First-principles data

PBE predicts that Lu2CdS4 thiospinel has an elastic stiffness coefficient c44 of 31.85 GPa, a Poisson's ratio from the Hill-averaged bulk and shear moduli of 0.334, an aggregate compressional wave velocity VP of 4.167 km s⁻¹, a transverse elastic wave velocity in the polycrystal of 2.079 km s⁻¹ and a Debye temperature ΘD from the average sound velocity of 239.1 K.

PET-OMat-S (machine-learned potential) gives Fe6CuSn4 [#166] an elastic stiffness coefficient c44 of 11.08 GPa.

PET-OMAD-S (machine-learned potential) predicts that Sn2PbSi [P3m1] has an elastic stiffness coefficient c44 of 13.60 GPa.

MACE-MPA-0 (machine-learned potential) gives PbAu2O4 [#88] an elastic stiffness coefficient c44 of 32.90 GPa, a Poisson's ratio from the Hill-averaged bulk and shear moduli of 0.287, an aggregate compressional wave velocity VP of 3.178 km s⁻¹, a transverse elastic wave velocity in the polycrystal of 1.737 km s⁻¹ and a Debye temperature ΘD from the average sound velocity of 235.9 K.

As measured, InN (P63mc) has a Vickers hardness of 11.2 GPa and a Debye temperature of 660 K (298 K). As measured, InN (P63mc) has a C44 of 55 GPa (film, grazing-incidence inelastic x-ray scattering). PBEsol predicts that wurtzite InN [#186] has an elastic stiffness coefficient c44 of 47.75 GPa, a Poisson's ratio from the Hill-averaged bulk and shear moduli of 0.325, an estimated Vickers hardness (empirical correlation) of 8.120 GPa, an aggregate compressional wave velocity VP of 5.479 km s⁻¹, a transverse elastic wave velocity in the polycrystal of 2.789 km s⁻¹ and a Debye temperature ΘD from the average sound velocity of 373.4 K.

MACE-MPA-0+D3(BJ) (machine-learned potential) gives LaYAl2O6 [#164] an elastic stiffness coefficient c44 of 117.4 GPa, a Poisson's ratio from the Hill-averaged bulk and shear moduli of 0.352, an aggregate compressional wave velocity VP of 6.672 km s⁻¹, a transverse elastic wave velocity in the polycrystal of 3.191 km s⁻¹ and a Debye temperature ΘD from the average sound velocity of 459.0 K.

PET-OMat-S (machine-learned potential) predicts that Mg6As3Bi [R-3m] has an elastic stiffness coefficient c44 of 19.27 GPa.

PET-OMat-S (machine-learned potential) predicts that Ba2FeTaO6 [#123] (remark: not the ground state) has an elastic stiffness coefficient c44 of 96.46 GPa, a Poisson's ratio from the Hill-averaged bulk and shear moduli of 0.235, an aggregate compressional wave velocity VP of 6.033 km s⁻¹, a transverse elastic wave velocity in the polycrystal of 3.550 km s⁻¹ and a Debye temperature ΘD from the average sound velocity of 487.4 K.

In the lab, unstrained ZrN (B1, Fm-3m) shows a Debye temperature of 515 K (calorimetric, computed per mole of metal atoms only, low-temperature specific heat). PBE gives ZrN [#225] (on the lattice of TiN) an elastic stiffness coefficient c44 of 124.5 GPa, a Poisson's ratio from the Hill-averaged bulk and shear moduli of 0.329, an aggregate compressional wave velocity VP of 10.20 km s⁻¹, a transverse elastic wave velocity in the polycrystal of 5.151 km s⁻¹ and a Debye temperature ΘD from the average sound velocity of 808.8 K.

SevenNet-0 (machine-learned potential) gives CoNi2Al6 [#164] an elastic stiffness coefficient c44 of 44.97 GPa.

SevenNet-l3i5 (machine-learned potential) gives NbZrSi2O8 [I-4m2] an elastic stiffness coefficient c44 of 89.49 GPa, a Poisson's ratio from the Hill-averaged bulk and shear moduli of 0.322, an aggregate compressional wave velocity VP of 8.333 km s⁻¹, a transverse elastic wave velocity in the polycrystal of 4.273 km s⁻¹ and a Debye temperature ΘD from the average sound velocity of 639.4 K.

In experiments on CoSi2 (Fm-3m), the C44 is 84 GPa (single crystal, 298 K, ultrasonic). PBE predicts that fluorite-type CoSi2 [Fm-3m] has an elastic stiffness coefficient c44 of 83.58 GPa.

As measured, Ir (Fm-3m) has a C44 of 256 GPa (single crystal, 300 K), a Poisson's ratio of 0.26 (fcc, 298 K, annealed), a longitudinal speed of sound of 5380 m/s, or 5.38 km/s (fcc, 293 K), a transverse speed of sound of 3.14 km/s (cubic, 0 K) and a Debye temperature of 425 K (A1). PBEsol gives fcc Ir an elastic stiffness coefficient c44 of 286.6 GPa, a Poisson's ratio from the Hill-averaged bulk and shear moduli of 0.241, an aggregate compressional wave velocity VP of 5.629 km s⁻¹, a transverse elastic wave velocity in the polycrystal of 3.288 km s⁻¹ and a Debye temperature ΘD from the average sound velocity of 449.7 K.

PBEsol gives RuNiAl2 [Fm-3m] an elastic stiffness coefficient c44 of 124.3 GPa, a Poisson's ratio from the Hill-averaged bulk and shear moduli of 0.295, an aggregate compressional wave velocity VP of 6.702 km s⁻¹, a transverse elastic wave velocity in the polycrystal of 3.611 km s⁻¹ and a Debye temperature ΘD from the average sound velocity of 517.9 K.

SevenNet-l3i5 (machine-learned potential) gives ordered LiTa0.5Nb0.5S3 [#83] an elastic stiffness coefficient c44 of 15.57 GPa.

AM05 predicts that Al2NP [#156] (remark: doubtful) has an elastic stiffness coefficient c44 of 49.89 GPa, a Poisson's ratio from the Hill-averaged bulk and shear moduli of 0.293, an estimated Vickers hardness (empirical correlation) of 8.418 GPa, an aggregate compressional wave velocity VP of 8.320 km s⁻¹, a transverse elastic wave velocity in the polycrystal of 4.504 km s⁻¹ and a Debye temperature ΘD from the average sound velocity of 607.5 K.

PBE predicts that ordered In0.5Ga0.5Sb [#156] has an elastic stiffness coefficient c44 of 18.71 GPa, a Poisson's ratio from the Hill-averaged bulk and shear moduli of 0.259, an estimated Vickers hardness (empirical correlation) of 3.382 GPa, an aggregate compressional wave velocity VP of 3.616 km s⁻¹, a transverse elastic wave velocity in the polycrystal of 2.061 km s⁻¹ and a Debye temperature ΘD from the average sound velocity of 211.1 K.

rVV10 gives TiCoCl6 [R3] an elastic stiffness coefficient c44 of 6.52 GPa, a largest single-site spin moment (m_max) of 2.466 μ_B and a Poisson's ratio from the Hill-averaged bulk and shear moduli of 0.270.

GFN1-xTB (tight binding) gives SnSi5 [#157] an elastic stiffness coefficient c44 of 29.00 GPa.

SevenNet-l3i5 (machine-learned potential) gives NbMoN2 [#174] an elastic stiffness coefficient c44 of 107.3 GPa.

When RuAl (Pm-3m) is measured, the Poisson's ratio is 0.28 (polycrystal, experimental column of Table 8). PBE predicts that B2 RuAl [#221] has an elastic stiffness coefficient c44 of 125.5 GPa, a Poisson's ratio from the Hill-averaged bulk and shear moduli of 0.278, an aggregate compressional wave velocity VP of 6.645 km s⁻¹, a transverse elastic wave velocity in the polycrystal of 3.682 km s⁻¹ and a Debye temperature ΘD from the average sound velocity of 512.3 K.

PET-OMat-S (machine-learned potential) predicts that Ti3NbCo8 [#115] has an elastic stiffness coefficient c44 of 113.7 GPa.

SevenNet-0 (machine-learned potential) predicts that ZrSi2C3 [#186] has an elastic stiffness coefficient c44 of 36.00 GPa, a Poisson's ratio from the Hill-averaged bulk and shear moduli of 0.346, an aggregate compressional wave velocity VP of 8.315 km s⁻¹, a transverse elastic wave velocity in the polycrystal of 4.037 km s⁻¹ and a Debye temperature ΘD from the average sound velocity of 584.9 K.

MACE-MPA-0 (machine-learned potential) gives InAlPSb [P3m1] an elastic stiffness coefficient c44 of 22.33 GPa.

MACE-MPA-0 (machine-learned potential) gives NiSnS2 [P-3m1] an elastic stiffness coefficient c44 of 31.74 GPa, a Poisson's ratio from the Hill-averaged bulk and shear moduli of 0.417, an aggregate compressional wave velocity VP of 4.160 km s⁻¹, a transverse elastic wave velocity in the polycrystal of 1.569 km s⁻¹ and a Debye temperature ΘD from the average sound velocity of 200.5 K.

LDA gives GaAlNP [#156] an elastic stiffness coefficient c44 of 52.09 GPa.

PET-OMAD-S (machine-learned potential) predicts that Pb2NCl [#166] has an elastic stiffness coefficient c44 of 31.06 GPa, a Poisson's ratio from the Hill-averaged bulk and shear moduli of 0.328, an aggregate compressional wave velocity VP of 3.170 km s⁻¹, a transverse elastic wave velocity in the polycrystal of 1.606 km s⁻¹ and a Debye temperature ΘD from the average sound velocity of 191.1 K.

PET-OMat-S (machine-learned potential) gives CoRhAl2 [#123] an elastic stiffness coefficient c44 of 118.2 GPa.

MACE-MPA-0 (machine-learned potential) gives Ba2BiNbO6 [#123] an elastic stiffness coefficient c44 of 30.88 GPa.

GFN1-xTB (tight binding) predicts that CuAu-ordered In0.5Ga0.5P has an elastic stiffness coefficient c44 of 42.33 GPa, a Poisson's ratio from the Hill-averaged bulk and shear moduli of 0.302, an estimated Vickers hardness (empirical correlation) of 4.974 GPa, an aggregate compressional wave velocity VP of 5.226 km s⁻¹, a transverse elastic wave velocity in the polycrystal of 2.783 km s⁻¹ and a Debye temperature ΘD from the average sound velocity of 320.7 K.

PET-MAD-S 1.6 (machine-learned potential) gives Mg4As2O9 [#165] an elastic stiffness coefficient c44 of 79.92 GPa, a Poisson's ratio from the Hill-averaged bulk and shear moduli of 0.250, an aggregate compressional wave velocity VP of 8.108 km s⁻¹, a transverse elastic wave velocity in the polycrystal of 4.680 km s⁻¹ and a Debye temperature ΘD from the average sound velocity of 723.6 K.

SevenNet-l3i5 (machine-learned potential) gives Sr2SnNbO6 [#123] an elastic stiffness coefficient c44 of 53.22 GPa.